Simulation summary

Formula	Symmetry	measured	Functional	Result
lead gallium tantalum oxide PbGaTaO₆	P312	-	HSE06	calculated bandgap energy 2.9 eV
LaMnIn intermetallic	Imma	-	r²SCAN	net magnetic moment μ 0.0 Bohr magnetons per atom
AuAsTe	Pca2₁	-	HSE06	calculated bandgap energy 0.8 eV
tetragonal chromium monoboride	I4₁/amd	CrB (Cmcm): bulk modulus 269 GPa (powder, X-ray diffraction under hydrostatic compression)	r²SCAN	bulk elastic modulus 274 GPa